Computed values

Compound	Symmetry	expt.	Theory	Result
ScRh3	Pm-3m	-	r²SCAN with the coupling to phonons	Sommerfeld coefficient γ in r2SCAN 12.78 mJ/(mol K²)
MgIBr	P3m1	-	r²SCAN+rVV10	density 4.21 g/cm³; energy above competing phases 25 meV/atom; cohesive energy 3.03 eV/atom
Ca4SnBi4	P-43n	-	r2SCAN	net moment 0.0 μB/atom
CaC2 (calcium carbide)	P-1	CaC2 (Pn-3m): volume 15.68 Å³/atom (diffraction)	r2SCAN	volume 15 Å³/atom